Computed values

SnAg2Cu2Sb in No. 99; LDA; mean atomic volume: 17.3 Å^3/atom
Ga2SrO4 in No. 11; AM05; mean atomic volume: 12.4 Å^3/atom [observed: Ga2SrO4 (P21/c): volume = 14.42 Å³/atom (diffraction)]
ZnPdYLa in No. 216; HSE; C44: 15.45 GPa; isotropic Poisson ratio (VRH): 0.368; longitudinal sound speed in the polycrystalline material: 3.672 km/s; vt (polycrystal): 1.677 km/s; Debye temperature (elastic): 194.5 K
AlIn2Sc2N5 in No. 160; r²SCAN (remark: without LO-TO splitting); highest optical phonon frequency at Γ: 679 cm⁻¹